PBE predicts that Ru2CoNiSi8 (R3m) (at 12 GPa) has a cell volume per atom of 13.2 Å^3/atom.

r2SCAN predicts that HfMoTi2O8 (Cmmm) has an electronic density of states near the Fermi level (within about 0.4 eV) of 0.187 states/eV per atom, a spin polarization P close to the Fermi level of 93.58 % and a maximum local spin moment of 0.978 Bohr magnetons.

r2SCAN gives hcp Y (P63/mmc) a cell volume per atom of 33.4 Å^3/atom. Measurements on it find a volume of 33.01 Å³/atom (diffraction).

r2SCAN predicts that β-lithium aluminide (Fd$\bar{3}$m, No. 227) has a cell volume per atom of 16.1 Å^3/atom.

SCAN predicts that orthorhombic sodium hydroxide (+4.5% biaxial strain in the (001) plane, other dimensions held) has an average electron effective mass of 0.52 mₑ.

PBE predicts that lithium niobate (R3m, No. 160) has a cell volume per atom of 12.7 Å^3/atom. Measurements on LiNbO3 (R3c) find a volume of 10.55 Å³/atom (diffraction).

SCAN predicts that hexagonal close-packed nickel has an electronic density of states near the Fermi level (within about 0.2 eV) of 1.081 states/eV per atom, a spin polarization P close to the Fermi level of -74.18 %, a maximum local spin moment of 0.819 Bohr magnetons and an energy relative to fcc of 51.99 meV/atom. When Ni (Fm-3m) is measured, the ordered moment is 0.62 μB (for Ni, neutron scattering).

r2SCAN gives Cu2Te (Fm-3m) a cell volume per atom of 19.1 Å^3/atom.

PBEsol gives Ta3AlC (Pm-3m) an electronic density of states near the Fermi level (within about 0.2 eV) of 1.315 states/eV per atom, a Voigt–Reuss–Hill shear modulus of 16.03 GPa, a Hill-averaged Young's modulus of 46.97 GPa, an elastic tensor component C$_{11}$ of 254.4 GPa, an elastic tensor component C$_{12}$ of 204.3 GPa and an elastic tensor component C$_{44}$ of 11.80 GPa.

PBE+SOC predicts that a 2D form of Sc$_2$Se$_2$Te (+3.6% biaxial strain in its plane) (remark: without LO-TO splitting) has a highest Γ-point phonon frequency of 239 cm⁻¹.

PBE gives Zr4Co7Ge6 (Im-3m) (remark: doubtful: it includes the strain energy of another functional's geometry) a formation energy from the elements of -0.60 eV per atom.

PBE predicts that aluminum tantalate (P$\bar{4}$m2, No. 115) (at 4.5 GPa) (remark: doubtful) has a harmonic mean of the directional hole effective masses of 1.057 mₑ.

r2SCAN gives HfTi$_2$SiO$_8$ (C2/m, No. 12) a formation energy from the elements of -3.32 eV per atom.

PBEsol gives Zr3Cu2Zn (Fd-3m) (at 3 GPa) an a-axis lattice constant of 11.65 Å, a mass per unit volume of 7.839 g/cm³, a ⟨d$_{NN}$⟩ of 2.658 Å, a minimum first-shell distance around Zr of 2.816 Å, a first-shell Zr bond distance (max.) of 3.241 Å and a volume change of -2.212 %.

PBEsol+D3(BJ) predicts that CdPbS2 (P4/mmm) (at 4 GPa) has an electronic density of states near the Fermi level (within about 0.2 eV) of 0.146 states/eV per atom.

PET-OMat-S (machine-learned potential) predicts that SiWO$_5$ (Pmma, No. 51) has a cell volume per atom of 11.9 Å^3/atom.

mBJ predicts that CdZn3O4 (P-43m) has an average electron effective mass of 0.31 mₑ.

PBEsol gives quartz-type germanium dioxide (remark: doubtful) a ⟨d$_{NN}$⟩ of 1.751 Å and a Ge-site bond length averaged over the 4 nearest neighbours of 1.754 Å.

PBEsol predicts that a 2D form of rhenium ditelluride has a work function φ of 3.85 eV.

MACE-MPA-0 (machine-learned potential) gives AgCuO (Cmme, No. 67) (remark: doubtful: it relaxed to a cell whose proportions differ from the given one's by over 8%) a cell volume per atom of 15.8 Å^3/atom.

PBEsol gives rock salt scandium antimonide (Fm$\bar{3}$m, No. 225) a mass per unit volume of 5.650 g/cm³, a ⟨d$_{NN}$⟩ of 2.904 Å, an a-axis lattice constant of 5.809 Å and a Sc-site bond length averaged over the 6 nearest neighbours of 2.904 Å. When it is measured, a = 5.834 Å (295 K, powder X-ray diffraction).

PBE gives GaAlO$_3$ (R$\bar{3}$, No. 148) (+2.4% uniaxial strain along [0001]) an avg. transverse strain ε$_T$ of -0.458 %.

HSE06@PBE gives La$_2$YTaO$_7$ (Cmmm, No. 65) (at 7.5 GPa) a theoretical E$_g$ (direct) of 4.707 eV.

HSE06@PBE gives YGaAlN3 (Imm2) (+2.4% biaxial strain in the (001) plane) a theoretical E$_g$ (direct) of 2.440 eV.

PBE+D3(BJ) predicts that spinel CdGa2O4 (Fd-3m) (remark: doubtful) has a harmonic mean of the directional hole effective masses of 1.406 mₑ.

GLLB-SC predicts that zirconium(IV) nitride (Fd$\bar{3}$m, No. 227) has an average electron effective mass of 0.37 mₑ.

r2SCAN gives Hf$_2$TiVO$_8$ (Cm, No. 8) (-2.25% uniaxial strain along [001]) a cell volume per atom of 13.0 Å^3/atom.

PBE+D3(BJ) gives HfTaSi$_2$O$_8$ (C2/m, No. 12) (-1.5% biaxial strain in the (100) plane) a theoretical VBM–CBM gap of 0.00 eV.

r2SCAN predicts that simple cubic germanium has an elastic tensor component C$_{44}$ of 17.08 GPa.

PBEsol predicts that Pt2GeSi (Pmn21) (-1% biaxial strain in the (010) plane) has a first-shell Pt bond distance (max.) of 3.109 Å and a (010) out-of-plane strain of 1.239 %.

PBE predicts that WRe$_7$ (Pmmm, No. 47) has an electronic density of states near the Fermi level (within about 0.2 eV) of 0.814 states/eV per atom.

PBE predicts that LaPd$_2$Ga$_3$ (P6/mmm, No. 191) (+2.4% biaxial strain in the (10-10) plane) has a cell volume per atom of 19.5 Å^3/atom. In experiments on unstrained LaPd2Ga3 (P6/mmm), the volume is 18.29 Å³/atom (diffraction).